antifluorite sodium selenide, (111) in-plane biaxial strain of -0.5% by GW (G0W0 from PBE) → calculated min. direct gap 3.575 eV
BaGe (barium monogermanide) (Cmcm), cell parameters taken from BaSi by DFT-PBEsol (remark: doubtful) → ⟨vF⟩ 3.063 10⁵ m/s
InNTi2 MAX phase by PET-OMat-S (machine-learned potential) → formation enthalpy -1.1 eV per atom
cubic lanthanum dihydride, (001) in-plane biaxial strain of -1% by DFT-r2SCAN → N(E) within ~0.2 eV of EF 0.302 states/eV per atom, ⟨vF⟩ 5.363 10⁵ m/s, direction-averaged Drude plasma frequency 3.996 eV, unscreened plasma energy in the basal plane 4.033 eV, c-axis Drude plasma frequency 3.921 eV, directionally averaged resistivity–mean free path product 17.21 10⁻¹⁶ Ω m²; vs observed: LaH2 (Fm-3m): plasma energy 3.88 eV (film, ellipsometry)
WC-type NbN (P-6m2) by DFT-PBEsol (remark: doubtful) → c-axis Drude plasma frequency 1.401 eV; vs observed: NbN (Fm-3m): plasma energy 10.6 eV (film, ellipsometry)
NaCl-type barium telluride, external pressure of 3 GPa by PBE+D3(BJ) → calculated bandgap 1.4 eV
LiBaF3 (Pm-3m), +3% uniaxial strain along [001] by PET-OMat-S (machine-learned potential) → strain energy per atom 3.240 meV atom⁻¹, σ (uniaxial, tension positive) 2.598 GPa
SrMg2N2 (P-3m1), +0.8% biaxial strain in the (0001) plane by DFT-PBE → harmonic mean of the directional hole effective masses 0.365 m_0, avg. in-plane stress (+ = tension) 1.518 GPa
body-centered cubic vanadium, external pressure of 3 GPa by DFT-r2SCAN → N(E) within ~0.2 eV of EF 1.696 states/eV per atom, ⟨vF⟩ 4.102 10⁵ m/s
hcp Cd (P63/mmc), +4.5% shear strain between [0001] and [11-20] by PET-OMat-S (machine-learned potential) → strain energy per atom 0.964 meV atom⁻¹, shear stress 0.257 GPa
L1₂-ordered AgPt3 by DFT-r2SCAN (remark: without LO-TO splitting) → maximum zone-center phonon frequency (no LO-TO splitting) 198 cm-1
ZnGeN2 (zinc germanium nitride) (R-3m) by vdW-DF-C09 → calculated bandgap 0.8 eV; vs observed: ZnGeN2 (Pna21): band gap 3.4 eV (vapor-liquid-solid grown, photoluminescence)